DFT results

1. BaGdCo2O5 in P4/mmm: r²SCAN mass per unit volume 7.17 g/cm3, energy relative to competing phases 23 meV/atom, atomization energy per atom 5.62 eV/atom, DOS(EF) 0.30 per eV per atom
2. Mg2Ti3O8 in P63mc: r2SCAN+U calculated electronic band gap 3.32 eV
3. mcbirneyite (copper(II) orthovanadate): r2SCAN+U bulk modulus B 65 GPa; vs experiment: bulk modulus 52 GPa (high-pressure synchrotron X-ray diffraction)
4. cubic Mn4AgSe8 (100) surface in F-43m: r²SCAN surface energy γ 0.24 J/m2
5. Th4SiBi3 in P2/c, (10-1) surface: r2SCAN+rVV10 workfunction 3.54 eV
6. Ag3SnP7 in P21/m: r²SCAN mass per unit volume 4.96 g/cm3, energy relative to competing phases -16 meV/atom, atomization energy per atom 3.32 eV/atom
7. orthorhombic Sc4Sb3Se in Cmmm: the Boltzmann equation for a metal (on r2SCAN's electron-phonon coupling, with PBEsol's spin-orbit correction) electron MFP at 300 K (r²SCAN, incl. SOC correction if any) 11.5 nm, r2SCAN electron-phonon resistivity at 300 K, SOC-corrected where applicable 22.50 micro-ohm cm, 300 K resistivity of 8-nm-wide square nanowires from r2SCAN, corrected for spin-orbit interaction where applicable 38.4 micro-ohm cm, Drude momentum relaxation time of electrons at 300 K in r2SCAN, with any spin-orbit coupling correction included 18.2 fs, ρ_max/ρ_min over crystal directions 1.07, phonon-limited electrical resistivity at 300 K in the lowest-resistivity direction 21.56 micro-ohm cm
8. Mg3CdO4 in Cmmm: a photodiode's simulation (drift-diffusion, with HSE06's gap and AMSET on r2SCAN's bands) photodiode cut-off frequency 9.49 GHz, product of 3 dB bandwidth and QE 9.49 GHz, saturation photocurrent per unit area 816.0 A/cm², quantum efficiency at a wavelength of 248 nm 100 %
9. orthorhombic Pb3O2Se in Cmcm: BSE on r2SCAN linear dichroism in O K-edge XAS 0.88 Mb, BSE depth of the lowest-energy O K-edge XAS peak below the CBM -1.8 eV
10. defect chalcopyrite CdGa2S4 in I-4: a model fitted to full electron-phonon transport (PBEsol, on bands fitted to HSE06's) optimal orientation-averaged n-type S²σ from a model fitted to full e-ph matrix elements 4.0 μW/(cm K²)
11. monoclinic Hf5O2N5 in C2/m: anisotropic Eliashberg theory in r2SCAN anisotropic Eliashberg Tc (r2SCAN) 0.3 K
12. trigonal Cd4Te3S (11-20) surface in P3m1: r2SCAN+rVV10 ionization potential 5.63 eV
13. Li2Pd2Ge in R-3m: r²SCAN volume per atom 13.8 Å³ per atom
14. orthorhombic InMgSr3 in Cmcm: r2SCAN+rVV10 mass per unit volume 3.50 g/cm3, energy relative to competing phases 45 meV/atom, atomization energy per atom 2.32 eV/atom, DOS(EF) 0.66 per eV per atom
15. calcium metagermanate wollastonite: r²SCAN κL along the highest-κ direction at 300 K (r2SCAN, BTE) 3.05 W m⁻¹ K⁻¹
16. Zr4Os2In5 in Pbam: r²SCAN volume per atom 21.1 Å³ per atom
17. rhombohedral Ti3C2 in R-3m: r²SCAN bulk modulus B 167 GPa
18. tetragonal Li2CaGeO4 (lithium calcium germanate) in I-42m: HSE calculated direct band gap 6.23 eV, calculated band gap in the presence of spin-orbit coupling 6.17 eV
19. Ti4O5 in I4/m, wavelength: 633, thickness: 10: r²SCAN CIELAB a* -2, color coordinate b* 3, metric chroma (C*) 3, solar-weighted absorptance of a planar surface 25 %, T_vis (daylight, 10 nm thick film) 45 %, energy width of the hyperbolic regime 0.12 eV
20. triclinic BaY2Se4O12 in P-1: r2SCANh (remark: without LO-TO splitting) highest-frequency Γ mode without LO–TO splitting 897 cm-1
21. cubic Co6Zr2B in Fm-3m: r²SCAN net spin moment 0.32 μB per atom
22. Mn(IO3)2 in P21: r2SCAN+U ΔEf -0.84 eV/atom; vs experiment: Mn(IO3)2 (phase not stated): formation enthalpy -160 kcal/mol (298 K)
23. orthorhombic TiMnSr4O8 in Cmmm: r2SCAN+U net spin moment 0.00 μB per atom
24. 1T-NbTe2 in P-3m1, (0001) surface: r2SCAN+rVV10 surface energy γ 0.20 J/m2
25. trigonal GdTiTaO6 (gadolinium titanium tantalate) in P312: r2SCAN+U (remark: the magnetic order is undecided) net spin moment 0.78 μB per atom
26. monoclinic In5As3S3 in Cm, temperature: 300: Boltzmann equation in r2SCAN lattice thermal conductivity (κxx + κyy + κzz)/3 at 300 K in r2SCAN 6.9 W m⁻¹ K⁻¹, lattice thermal conductivity along the least conductive direction at 300 K (BTE, r2SCAN) 6.04 W m⁻¹ K⁻¹, anisotropy factor κ_lat(max)/κ_lat(min) at T = 300 K from the BTE with the r2SCAN meta-GGA 1.24, r2SCAN BTE mode-averaged phonon linewidth normalized by frequency at 300 K 1.26 %, proportion of κL due to wave-like phonon tunnelling at 300 K (Boltzmann equation, r2SCAN) 1.10 %
27. tetragonal Zn3Ni4Ge in I4/mmm: r²SCAN ΔEf -0.24 eV/atom
28. orthorhombic Zn2NCl in Pna2_1: r²SCAN volume per atom 16.9 Å³ per atom
29. Li3Ba2AgBi4 in P-4m2: r2SCAN+rVV10 bulk modulus B 38 GPa
30. KNa2GdBr6 in R3: r2SCAN+rVV10 (remark: the magnetic order is undecided) largest atomic magnetic moment 6.97 μ_B, magnetization 0.25 T, energy advantage of parallel spin alignment over the best alternative arrangement 0.0 meV per magnetic atom
31. tetragonal Au6NdSi2 in P4/mmm: r2SCAN, from the optical spectrum intraband plasma frequency 5.35 eV
32. orthorhombic Ag2GeO3 (silver metagermanate) in Cmc2_1, (201) slab: r²SCAN (remark: perhaps lowered by a distortion) surface energy γ 0.69 J/m2